First-principles data

Q: What does r2SCAN+rVV10 give for the (211) surface of InSn2Sb (I-42d)?
A: The surface energy is 0.64 J m-2.

Q: What does r2SCAN give for Ti₄Cr₂C₅As (P6₃/mmc)?
A: The computed band gap E_g is 0.00 eV.

Q: What does r2SCAN give for MnP-type iridium monosilicide (Pnma) (wavelength: 633, thickness: 10)?
A: The b* is -6, the metric chroma (C*) is 6, the solar absorptivity of a planar surface is 58 %, the T_vis (daylight, 10 nm thick film) is 39 %, the width of the hyperbolic energy window is 0.58 eV and the reflectance contrast between polarisations at 633 nm is 15 points.

Task: estimate the r2SCAN result for TbTiTaN4 (Cmc21).
Answer: enthalpy of formation -1.64 eV/atom

Q: What does r2SCAN give for Li₃ZnGaS₄ (P1) (no spin)?
A: The mass per unit volume is 2.79 g/cm3 and the cohesive energy is 3.52 eV/atom.

Task: estimate the r2SCAN result for Hf₂Ga₃ (Fdd2).
Answer: computed band gap E_g 0.00 eV

Task: estimate the PBEsol result for SmS (samarium monosulphide) (Fm3̄m).
Answer: volume 21.8 Å³ per atom
When it is measured, the volume is 23.15 Å³/atom (diffraction).

Q: What does r2SCAN give for Cu₂GaS₃ (Cc)?
A: The bulk modulus B_0 is 86 GPa.